Within DFT-PBEsol, PdSe in P42/m (+1% uniaxial strain along [100]) is found to have a cell volume per atom of 20 Å^3/atom. Experiment gives unstrained PdSe (P42/mbc) a volume of 19.50 Å³/atom (153 K, diffraction).
L12-ordered Au3Cu was studied in DFT-PBE, where its cell volume per atom equals 17 Å^3/atom. Experiment gives Au3Cu (Pm-3m) a volume of 17.07 Å³/atom (diffraction).
MnI3O9 in P21 was studied in PBE+U, where its cell volume per atom equals 16 Å^3/atom.
Within DFT (LDA), SiC3 in P-4m2 (+4.5% biaxial strain in the (001) plane) is found to have a cell volume per atom of 8 Å^3/atom.
AuMn in Pm-3m was studied in DFT-PBEsol (remark: not the ground state), where its cell volume per atom equals 16 Å^3/atom.
Ti2CaBaO6 in Fm-3m (+1.2% biaxial strain in the (001) plane) was studied in DFT-PBEsol, where its cell volume per atom equals 12 Å^3/atom.
Within DFT-PBE, SnMn3 in P63/mmc is found to have a cell volume per atom of 14 Å^3/atom. As measured, it has a volume of 15.77 Å³/atom (diffraction).
Within DFT-PBE, In4P2AsSb in C2 is found to have a cell volume per atom of 30 Å^3/atom.
Within DFT-PBEsol, VTiHfN3 in I4mm (+2.4% biaxial strain in the (001) plane) is found to have a cell volume per atom of 10 Å^3/atom.
Hf2In2O7 in C2/m (at 6 GPa) was studied in rSCAN, where its cell volume per atom equals 12 Å^3/atom.
CrBaSb2 in I4/mmm was studied in CHGNet 0.3.0 (machine-learned potential) (remark: doubtful: it relaxed to a cell whose proportions differ from the given one's by over 8%), where its cell volume per atom equals 30 Å^3/atom.
In2PI in R3m (at 0.5 GPa) was studied in MACE-MPA-0+D3(BJ) (machine-learned potential), where its cell volume per atom equals 31 Å^3/atom.
Hg2As3I in C2/c was studied in PET-MAD-S 1.6 (machine-learned potential), where its cell volume per atom equals 27 Å^3/atom.
ZrHfO3Se in Pmm2 was studied in DFT-PBEsol, where its cell volume per atom equals 16 Å^3/atom.
Within SevenNet-l3i5 (machine-learned potential), SrCaRu2O6 in Imm2 (-0.75% uniaxial strain along [100]) is found to have a cell volume per atom of 12 Å^3/atom.
Within DFT-PBEsol, VCs2Cl3Br3 in R3m (at 3 GPa) is found to have a cell volume per atom of 26 Å^3/atom.